Computed values

compound	symmetry	case	theory	result	experimental value
ordered Ta0.5Nb0.5O2	C2/m	temperature: 300	DFT-HSE06	component of the lattice thermal conductivity tensor along c at room temperature (DFT-HSE06, BTE) 9.78 W/m-K	-
AuGaO2	R-3m	temperature: 300	DFT-HSE06	component of the lattice thermal conductivity tensor along c at room temperature (DFT-HSE06, BTE) 30.74 W/m-K	-
AlGePN4	I2_12_12_1	temperature: 300	DFT-HSE06	component of the lattice thermal conductivity tensor along c at room temperature (DFT-HSE06, BTE) 76.25 W/m-K	-
orthorhombic BaSi2	Pnma	temperature: 300	DFT-HSE06	component of the lattice thermal conductivity tensor along c at room temperature (DFT-HSE06, BTE) 1.32 W/m-K	thermal conductivity 1.55 W/(m K) (293 K)
K5CuO2(O2)	Cc	temperature: 300	DFT-HSE06	component of the lattice thermal conductivity tensor along c at room temperature (DFT-HSE06, BTE) 0.85 W/m-K	-
ordered Sn0.5Ge0.5O2	I4_1md	temperature: 300	DFT-HSE06	component of the lattice thermal conductivity tensor along c at room temperature (DFT-HSE06, BTE) 24.75 W/m-K	-
Be5PtTe6	P4_2/mmc	temperature: 300	DFT-HSE06	component of the lattice thermal conductivity tensor along c at room temperature (DFT-HSE06, BTE) 9.63 W/m-K	-
InGa4N5	I-4	temperature: 300	DFT-HSE06	component of the lattice thermal conductivity tensor along c at room temperature (DFT-HSE06, BTE) 82.11 W/m-K	InGa4N5 (alloy, P63mc): thermal conductivity 4.7 W/(m K) (film, doped, 125 nm, along c, 295 K, time-domain thermoreflectance)
MgWO4	C2/m	temperature: 300	DFT-HSE06	component of the lattice thermal conductivity tensor along c at room temperature (DFT-HSE06, BTE) 2.02 W/m-K	-
ZnV2O6	Pbcn	temperature: 300	DFT-HSE06	component of the lattice thermal conductivity tensor along c at room temperature (DFT-HSE06, BTE) 3.10 W/m-K	-
BaCu2O4	Fmmm	temperature: 300	DFT-HSE06	component of the lattice thermal conductivity tensor along c at room temperature (DFT-HSE06, BTE) 4.61 W/m-K	-
Zn2SnAs2Se	I-4m2	temperature: 300	DFT-HSE06	component of the lattice thermal conductivity tensor along c at room temperature (DFT-HSE06, BTE) 10.16 W/m-K	-
GaAlP2	P-4m2	temperature: 300	DFT-HSE06	component of the lattice thermal conductivity tensor along c at room temperature (DFT-HSE06, BTE) 45.14 W/m-K	-
Al2Si2O7	P-1	temperature: 300	DFT-HSE06	component of the lattice thermal conductivity tensor along c at room temperature (DFT-HSE06, BTE) 25.56 W/m-K	-
ZnPd3O7	R-3	temperature: 300	DFT-HSE06	component of the lattice thermal conductivity tensor along c at room temperature (DFT-HSE06, BTE) 8.92 W/m-K	-
rhombohedral perovskite LaAlO3	-	temperature: 300, grain: 20	DFT-HSE06	component of the lattice thermal conductivity tensor along c at room temperature (DFT-HSE06, BTE) 10.60 W/m-K	thermal conductivity 0.32 W/(cm K) (single crystal, substrate at superconducting YBCO bolometer operating temperature)
CuAlSi2As4	I-4	temperature: 300	DFT-HSE06	component of the lattice thermal conductivity tensor along c at room temperature (DFT-HSE06, BTE) 26.92 W/m-K	-
antiperovskite Sr3SbN	Pm-3m	temperature: 300	DFT-HSE06	component of the lattice thermal conductivity tensor along c at room temperature (DFT-HSE06, BTE) 2.77 W/m-K	-
CuBe2CoO4	P-3m1	temperature: 300	DFT-HSE06	component of the lattice thermal conductivity tensor along c at room temperature (DFT-HSE06, BTE) 62.89 W/m-K	-
ScAsS3	Pnma	temperature: 300	DFT-HSE06	component of the lattice thermal conductivity tensor along c at room temperature (DFT-HSE06, BTE) 1.82 W/m-K	-
C2ON2	Pbcn	temperature: 300	DFT-HSE06	component of the lattice thermal conductivity tensor along c at room temperature (DFT-HSE06, BTE) 186.86 W/m-K	-
Ga4Al3Ge14P7	Pmm2	temperature: 300	DFT-HSE06	component of the lattice thermal conductivity tensor along c at room temperature (DFT-HSE06, BTE) 24.80 W/m-K; increase in lattice thermal conductivity on isotopic purification at room temperature (HSE06) 7.1 %	-
LiYMgF6	P312	temperature: 300	DFT-HSE06	component of the lattice thermal conductivity tensor along c at room temperature (DFT-HSE06, BTE) 4.97 W/m-K	-
anatase-type ZrO2	I4_1/amd	temperature: 300, grain: 20	DFT-HSE06	component of the lattice thermal conductivity tensor along c at room temperature (DFT-HSE06, BTE) 9.50 W/m-K	ZrO2 (cubic, Fm-3m): thermal conductivity 2 W/(m K) (ceramic)
FeOsSi4	Cmce	temperature: 300	DFT-HSE06	component of the lattice thermal conductivity tensor along c at room temperature (DFT-HSE06, BTE) 19.47 W/m-K	-
BePtS2	P4_2/mmc	temperature: 300	DFT-HSE06	component of the lattice thermal conductivity tensor along c at room temperature (DFT-HSE06, BTE) 32.60 W/m-K	-
LuCuO2	R-3m	temperature: 300	DFT-HSE06	component of the lattice thermal conductivity tensor along c at room temperature (DFT-HSE06, BTE) 34.94 W/m-K	-
Ag2NiTeO6	R3	temperature: 300	DFT-HSE06	component of the lattice thermal conductivity tensor along c at room temperature (DFT-HSE06, BTE) 1.12 W/m-K	-
LiBeP	P63mc	temperature: 300, grain: 20	DFT-HSE06	component of the lattice thermal conductivity tensor along c at room temperature (DFT-HSE06, BTE) 13.28 W/m-K	-
Mg12Se2S21	P3	temperature: 300	DFT-HSE06	component of the lattice thermal conductivity tensor along c at room temperature (DFT-HSE06, BTE) 1.53 W/m-K	-
Cd2SeS	P-4m2	temperature: 300	DFT-HSE06	component of the lattice thermal conductivity tensor along c at room temperature (DFT-HSE06, BTE) 11.56 W/m-K	-
Si5C2N4	P6_3cm	temperature: 300, grain: 20	DFT-HSE06	component of the lattice thermal conductivity tensor along c at room temperature (DFT-HSE06, BTE) 202.14 W/m-K	-